First-principles data

| crystal | space group | system | observed | theory | remark | result |
|---|---|---|---|---|---|---|
| Ce3HfO8 | C2/m | - | - | MACE-MPA-0+D3(BJ) (machine-learned potential) | - | bulk modulus 197 GPa |
| gadolinium indium silicide (Gd3In4Si) | I4/mcm | - | - | PBE+U | - | formation energy -0.5 eV/atom |
| SrHfZn2 | P4/mmm | -2% uniaxial strain along [001] | - | SevenNet-0 (machine-learned potential) | - | energy relative to the unstrained cell 1.099 meV/atom; uniaxial stress, positive in tension -0.744 GPa |
| GeSiO4 | F-43m | under 5 GPa | - | PBE+SOC | doubtful | hole mass (harmonic mean over directions) 1.668 m_e |
| Ag3BS3 | R-3c | - | - | GGA-PBE | - | formation energy -0.2 eV/atom |
| GaAl3P3As | R3m | +2.4% strain along the [0001] axis, no transverse cell relaxation | - | DFT-LDA | - | mean electron effective mass 0.33 m_e |
| H2NiO2 | P-3m1 | +1.5% biaxial strain in the (0001) plane | unstrained H2NiO2 (beta, brucite type, P-3m1): ordered moment 2 μB (powder, for Ni, neutron diffraction) | vdW-DF-C09 | - | largest spin moment on one atom 1.583 μB; energy relative to the unstrained cell 2.505 meV/atom; mean in-plane stress, positive in tension 3.568 GPa |
| ZrTiSe4 | P2/m | -0.75% biaxial strain in the (100) plane | - | r2SCAN+D3(BJ) | - | lattice constant a 6.107 Å; lattice constant b 3.643 Å; lattice constant c 6.313 Å; density 5.379 g/cm³; mean distance to the nearest neighbour 2.585 Å; shortest distance from Ti to its first shell of neighbours 2.570 Å |
| fluorite HfO2 | - | - | volume 11.15 Å³/atom (diffraction) | GGA-PBE | - | volume 11 Å³/atom |
| rhodochrosite (MnCO3) | R-3c | -1.5% biaxial strain in the (10-10) plane, other dimensions held | - | r²SCAN | - | mean distance to the nearest neighbour 1.461 Å; shortest distance from C to its first shell of neighbours 1.289 Å; longest distance from C to its first shell of neighbours 1.289 Å |
| Mg2SbBr | R-3m | - | - | MACE-MPA-0 (machine-learned potential) | - | elastic constant C11 52.77 GPa; elastic constant C12 35.09 GPa; elastic constant C13 20.83 GPa; elastic constant C33 59.61 GPa; elastic constant C44 6.32 GPa |
| Li2PbNP | P4/mmm | - | - | RPBE+D3 | - | density of states within about 0.2 eV of the Fermi level 0.509 states/eV per atom |